With B3LYP, we obtain for cobalt phosphorus trisulfide [C2/m, No. 12] (remark: it relaxed far from the starting structure) a lattice constant a of 6.036 Å, a lattice constant b of 10.466 Å, a lattice constant c of 11.159 Å and a cell angle β of 103.39 degrees. Experiment gives CoPS3 (C2/m) a = 5.899, b = 10.214, c = 6.666 Å (298 K, synchrotron powder XRD, on the paper's own axes).